DFT results

Calculations on InGaP2 (space group P3m1, No. 156) with HSE06@PBE yield a theoretical lowest direct bandgap of 1.463 eV. In the lab, InGaP2 (alloy, F-43m) shows a band gap of 1.9 eV (295 K).

With PET-OMat-S (machine-learned potential), we obtain for Mo2SiGe3 (space group Pm, No. 6) (+2% isotropic strain within the (001) plane) an elastic strain energy of 11.15 meV per atom and a mean biaxial stress (tension positive) of 5.561 GPa.

With PBE0@PBE, we obtain for KBaH3 (space group Pm-3m, No. 221) a theoretical lowest direct bandgap of 3.544 eV.

Calculations on Li2CdPb (space group Fm-3m) (on the lattice of Li2CdSb) with PET-MAD-S 1.6 (machine-learned potential) (remark: without LO-TO splitting) yield a highest Γ-point phonon frequency of 292 cm⁻¹.

Calculations on orthorhombic BaI2 (space group Pnma) (+2.25% uniaxial strain along [100], other dimensions held) with PBE0 yield a theoretical lowest direct bandgap of 5.172 eV.

Calculations on fcc lanthanum metal (space group Fm-3m, No. 225) with DFT (PBEsol) yield a mean density of states in a window of roughly ±0.2 eV centred on EF of 1.946 states/eV per atom, a mean Fermi speed of 3.930 10⁵ m/s, a direction-averaged ωp of 5.318 eV and a directionally averaged resistivity–mean free path product of 7.883 10⁻¹⁶ Ω m².

Calculations on double perovskite Rb2NaInF6 with r2SCAN meta-GGA yield a volumetric mass density of 4.339 g/cm^3, a mean nearest-neighbour distance of 2.294 Å, a lattice parameter a of 8.650 Å and a ⟨d⟩ from the Na site to its 6 NNs of 2.243 Å. When it is measured, a = 8.674 Å (cubic elpasolite).

Calculations on WMoO6 (space group P6/mmm) with PBE0@PBE yield a theoretical band gap of 2.48 eV.

With DFT (PBE), we obtain for Ta5P6 (space group P6_3/mcm, No. 193) a V/N of 16.9 Å^3/atom.

Calculations on MnFeNi6 (space group P4/mmm, No. 123) (-1.2% isotropic strain within the (110) plane) with DFT (PBE) yield a mean density of states in a window of roughly ±0.2 eV centred on EF of 0.715 states/eV per atom, a spin polarization near the Fermi level of -38.73 %, a largest atomic spin magnetic moment of 3.251 Bohr magnetons, an elastic strain energy of 4.492 meV per atom and a mean biaxial stress (tension positive) of -4.848 GPa.

Calculations on Ba4CaSn5O15 (space group P4/mmm, No. 123) with DFT-LDA yield a formation energy from the elements of -2.52 eV/atom.

Calculations on YTiSi (space group P4/nmm) with PBEsol+U yield a mean density of states in a window of roughly ±0.2 eV centred on EF of 1.089 states/eV per atom and a largest atomic spin magnetic moment of 0.000 Bohr magnetons.

With DFT (PBEsol), we obtain for Ge3Si5C5Sn3 (space group R3m, No. 160) (+1.5% isotropic strain within the (0001) plane) a mean density of states in a window of roughly ±0.4 eV centred on EF of 0.107 states/eV per atom.

Calculations on Si2GeSb4 (space group P2_1/m, No. 11) with r²SCAN+rVV10 yield a mean density of states in a window of roughly ±0.4 eV centred on EF of 0.325 states/eV per atom.

With DFT (PBE), we obtain for GaAlNP (space group P3m1, No. 156) (-0.8% isotropic strain within the (0001) plane) an elastic strain energy of 1.415 meV per atom and a mean biaxial stress (tension positive) of -1.842 GPa.

Calculations on Sr2HfTiO6 (space group P4/mmm) (+4.5% biaxial strain in the (110) plane) with PET-OMAD-S (machine-learned potential) yield an elastic strain energy of 53.26 meV per atom and a mean biaxial stress (tension positive) of 13.53 GPa.